First-principles data

| formula | symmetry | case | method | remark | result | lab value |
|---|---|---|---|---|---|---|
| C6H6I2N2O | P-1 | - | rVV10 | - | atomic volume 13.1 Å^3/atom | volume 13.46 Å³/atom (293 K, diffraction) |
| double perovskite Sr2AlNbO6 | - | -1.5% biaxial strain in the (001) plane | LMBJ | doubtful | direction-averaged hole mass mh (harmonic mean) 1.317 m_0 | - |
| rhombohedral TiPt | R-3m, rhombohedral | - | DFT-LDA | - | theoretical band gap 0.00 eV | - |
| orthorhombic ordered Zn0.5Cd0.5S0.25Se0.5Te0.25 | Amm2, orthorhombic | - | HSE | - | theoretical Eg (direct) 1.359 eV; median optical transition energy 6.150 eV | - |
| trigonal HfTa2SiC4 | P3m1, trigonal | - | GGA-PBEsol | - | atomic volume 13.4 Å^3/atom | - |
| monoclinic Hg5SnSTeSe4 | Cm, monoclinic | - | GGA-PBEsol | - | D_calc 9.322 g/cm³; average nearest-neighbor distance 2.763 Å; a-axis lattice constant 17.70 Å; b 4.052 Å; c 8.142 Å; ∠(a, c) of the conventional cell 103.1 deg | - |
| monoclinic UCd2P2O10 | C2/m, monoclinic | - | PET-OMat-S (machine-learned potential) | - | atomic volume 14.9 Å^3/atom | - |
| orthorhombic Mg2HgS2Te | Cmc21, orthorhombic | - | r²SCAN | - | CBM effective mass 0.23 m_0 | - |